Calculated properties

crystal; space group; system; theory; remark; result; expt.
Ga₆Os₆Mn; Immm; -; GGA-PBEsol; doubtful: it relaxed to a cell whose proportions differ from the given one's by over 8%; "density of states within about 0.4 eV of the Fermi level 0.873 states/eV per atom; spin polarisation near the Fermi level -1.71 %; largest spin moment on one atom 3.888 μB"; -
Au4AgCuAl2; R-3m; -; PET-OMat-S (machine-learned potential); -; energy of formation -0.24 eV per atom; -
caesium germanium bromide; P4/mmm; -; GGA-PBEsol; -; "refractive index at 193 nm 2.018; extinction coefficient at 193 nm 0.647"; -
C5H5BO4; P21/c; +2.4% biaxial strain in the (001) plane; r2SCAN+D3(BJ); -; "lattice constant a 3.699 Å; lattice constant b 14.53 Å; lattice constant c 11.05 Å; density 1.575 g/cm³; mean distance to the nearest neighbour 1.142 Å; shortest distance from B to its first shell of neighbours 1.356 Å"; C5H5BO4 (P21/c): a = 3.66, b = 14.252, c = 11.447 Å (100 K, on the paper's own axes)
ZnCrF6; R-3; -; GGA-PBEsol; -; energy of formation -2.39 eV per atom; -
CrLi₂RbO₄; I4̄2m; spins alternating (101) planes; r²SCAN; -; net moment 0.00 μB per atom; -
Pb₄HgSe₅; R3̄m; -; TPSS; doubtful: it includes the strain energy of another functional's geometry; energy of formation -0.49 eV per atom; -
C₆H₁₄N₄O₄Te₂; P1̄; at 2 GPa; r2SCAN+D3(BJ); -; lowest optical phonon at the zone centre (negative if imaginary) 50.64 cm⁻¹; -
B₃N₂P; Fmm2; -; r2SCAN+D4; -; calculated band gap 0.49 eV; -
Co₄Ir₄Si₃Ge; Pm; -; GGA-PBEsol; -; net moment 0.13 μB per atom; -
CuAgBaAs₂; P4/nmm; -; HSE12; -; volume 21.5 Å³ per atom; -
PdHf₂Sb₃; P4̄m2; -; HSE; -; density of states within about 0.2 eV of the Fermi level 0.292 states/eV per atom; -
Pb2SnS3; Amm2; -; PBEsol0; -; calculated smallest direct gap 1.647 eV; -
C4H16Cl6N2Pt; Immm; at 2 GPa; PET-MAD-S 1.6+D3(BJ) (machine-learned potential); -; volume 11.3 Å³ per atom; -
GaB₂As₂Sb; Imm2; -; r2SCAN+rVV10; -; density of states within about 0.2 eV of the Fermi level 0.081 states/eV per atom; -
BiSc3O6; R-3; -; HSE; -; volume 13.7 Å³ per atom; -
CoNiFe6; Cmmm; -; GGA-PBEsol; -; "density of states within about 0.2 eV of the Fermi level 1.014 states/eV per atom; spin polarisation near the Fermi level -3.37 %; largest spin moment on one atom 2.437 μB"; -
WAlInSe₆; P3̄1c; -; PET-MAD-S 1.6 (machine-learned potential); -; "elastic constant C44 20.25 GPa; Poisson's ratio (Hill average) 0.326; longitudinal speed of sound in a polycrystal 4.020 km/s; transverse speed of sound in a polycrystal 2.043 km/s; elastic Debye temperature 238.7 K"; -
Ni₃ScSi₂; P6/mmm; on the lattice of YNi3Si2; BEEF-vdW; -; net moment 0.00 μB per atom; -
PdHf₂As₄; P4̄m2; -; sX-LDA; -; density of states within about 0.2 eV of the Fermi level 0.297 states/eV per atom; -
SnBeGe₂P₄; I4̄; -; r²SCAN; -; calculated band gap 0.00 eV; -
Gd2OS2; P21/c; -; PBE+U; -; net moment 0.00 μB per atom; -
Fe3Pt; P2/m; -; GGA-PBEsol; -; "density of states within about 0.2 eV of the Fermi level 0.777 states/eV per atom; mean Fermi velocity 3.463 10⁵ m/s; spin polarisation near the Fermi level -45.57 %; largest spin moment on one atom 2.696 μB"; Fe3Pt (ordered fcc, Pm-3m): ordered moment = 2.7 μB (for Fe)
Co4ZnAl3; P4/mmm; -; r²SCAN; -; calculated band gap 0.00 eV; -
Pd8SbP2; C2/m; -1.5% biaxial strain in the (100) plane; HSE; -; density of states within about 0.4 eV of the Fermi level 0.275 states/eV per atom; -
AlGaNSb; P3m1; -; LDA; -; volume 18.2 Å³ per atom; -
Sc₃MgSe; Cmmm; -; BEEF-vdW; -; density of states within about 0.2 eV of the Fermi level 0.886 states/eV per atom; -
Zn₃NiGd₂; Pmm2; -; GGA-PBEsol; -; longest distance from Ni to its first shell of neighbours 2.498 Å; -
Al₄Ni₈Ti₂ScZr; I4/mmm; -; PET-OMat-S (machine-learned potential); -; volume 13.4 Å³ per atom; -
Ru2PtAl4; R-3m; -; HSE; without LO-TO splitting; top optical phonon 364 cm⁻¹; -
InPd₂Zn; P4/mmm; -; PET-OMat-S (machine-learned potential); -; energy of formation -0.51 eV per atom; -
Al₅Ir; P4/mmm; -; PET-OMat-S (machine-learned potential); -; "shear modulus (Hill average) 35.39 GPa; Young's modulus (Hill average) 94.67 GPa; elastic constant C11 191.3 GPa; elastic constant C12 62.60 GPa; elastic constant C13 56.22 GPa; elastic constant C33 148.3 GPa"; -